compound & space group & system & method & remark & result & expt. \\
\hline
ordered Mg0.5Hg0.5O & P3m1 & - & HSEsol & - & calculated Eg (direct) 0.862 eV & - \\
Sc4InAlN6 & C2/m & +2% axial strain in the [001] direction & PET-OMat-S (machine-learned potential) & - & energy difference ΔE with respect to the unstrained lattice 4.451 meV/atom; tension-positive uniaxial stress 6.253 GPa & - \\
Ga2O3 & R3m & on the lattice of Al2O3 & r²SCAN & - & average distance from each atom to its closest neighbor 1.864 Å; first-shell ⟨d⟩ at the Ga site 1.904 Å & - \\
hcp Co & P63/mmc & under biaxial strain of -4.5% in the (0001) plane & SevenNet-l3i5 (machine-learned potential) & - & energy difference ΔE with respect to the unstrained lattice 30.91 meV/atom; average of the two in-plane principal stresses (tension taken as positive) -14.71 GPa & - \\
Nb4CN3 & P-3m1 & +1.5% axial strain in the [0001] direction & PBEsol & - & density of states N(E) averaged over approximately EF ± 0.2 eV 0.349 states/eV per atom; energy difference ΔE with respect to the unstrained lattice 2.484 meV/atom; tension-positive uniaxial stress 4.993 GPa & - \\
Hf2N & P42/mnm & 16 GPa & PBEsol & - & volume per atom 14.0 Å3/atom & - \\
ZrGeSi2O8 & C2 & - & PBEsol & - & ρ 2.807 g/cm³; average distance from each atom to its closest neighbor 1.665 Å; lattice constant a 7.463 Å; b-axis length 7.434 Å; c 7.423 Å; lattice angle β of the conventional cell 90.93 deg & - \\
ordered MoS1.75Se0.25 & P3m1 & 4 GPa & optB88-vdW & - & electron effective mass 0.56 m0 & - \\
S & P3221 & - & LDA & doubtful: it relaxed to a cell whose proportions differ from the given one's by over 8% & calculated Eg (direct) 1.762 eV & - \\
rocksalt YSe & Fm-3m & - & PET-OMat-S (machine-learned potential) & - & isotropic shear modulus μ (Hill approximation) 17.04 GPa; Young's modulus (Voigt–Reuss–Hill average) 47.52 GPa; C11 179.3 GPa; C12 22.34 GPa; C44 1.20 GPa; Voigt-Reuss-Hill Poisson ratio ν_VRH 0.394 & - \\
Mn3SnC & Pm-3m & - & r²SCAN & - & density of states N(E) averaged over approximately EF ± 0.2 eV 0.578 states/eV per atom; spin polarisation in the vicinity of the Fermi level -16.12 %; largest atomic spin magnetic moment 3.600 μB & ordered moment 2.3 μB (cubic antiperovskite, for Mn, 6 K, neutron powder diffraction) \\
rock-salt KCl & Fm-3m & - & SCAN & - & electron effective mass 0.45 m0 & electron mass 0.922 m_e (polaron mass, low temperature, cyclotron resonance) \\
ordered Mg0.4Zn0.6O & Imm2 & -1.5% axial strain in the [100] direction & PBEsol & - & lattice constant a 3.195 Å; b-axis length 16.13 Å; c 4.577 Å; ρ 4.572 g/cm³; average distance from each atom to its closest neighbor 1.967 Å; min. O–1NN distance 1.960 Å & - \\
MgScGaO4 & R3m & +4.5% strain along the [0001] axis, no transverse cell relaxation & LDA & doubtful & hole effective mass mh* harmonically averaged over directions 2.515 m0 & - \\
TiW & Cmmm & +1% biaxial strain in the (010) plane & PET-OMAD-S (machine-learned potential) & - & energy difference ΔE with respect to the unstrained lattice 1.922 meV/atom; average of the two in-plane principal stresses (tension taken as positive) 1.933 GPa & - \\
InGaO3 & R-3 & +2.4% biaxial strain in the (0001) plane & PBE & - & hole effective mass mh* harmonically averaged over directions 2.290 m0 & - \\
ordered Si0.5Sn0.5 & P63mc & - & PBEsol & - & lowest ω_opt(Γ) (< 0 if imaginary) 44.61 cm-1 & - \\
YGaAl2O6 & R32 & - & rVV10 & - & calculated band gap 2.63 eV & - \\
SnSi2 & P-3m1 & on the lattice of GeSi2 & PBE & - & bulk modulus K 121 GPa & - \\
Ca3Ga & Fm-3m & - & r²SCAN & - & formation energy from the elements -0.12 eV atom⁻¹ & - \\
HfTi3NbN5 & I4mm & - & LAK & - & formation energy from the elements -1.67 eV atom⁻¹ & - \\
LiCaGaAs2 & P3m1 & under biaxial strain of -3.6% in the (0001) plane & PBE+D3 & - & calculated band gap 0.00 eV & - \\
CSi2 & I-4m2 & - & PBEsol & - & bulk modulus K 156 GPa & - \\
R8 Si & - & 2.5 GPa & PET-OMAD-S (machine-learned potential) & without LO-TO splitting & highest Γ-point phonon frequency 509 cm-1 & Si (diamond cubic, Fd-3m) at ambient pressure: highest zone-centre phonon 520 cm⁻¹ (single crystal, micro-Raman) \\